Calculated properties

[HSE06] TiO2-II [Pbcn], (001) surface, 9.8 Å film: ionisation energy = 8.02 eV [measured: TiO2 (P42/mnm): ionisation energy 7.36 eV (single crystal, (001) face, photoelectron spectroscopy)]
[r2SCAN] ordered Na₂Zn₀.₅Cd₀.₅S₂ [I222], (001) slab, 5.4 Å slab: ionisation energy = 5.07 eV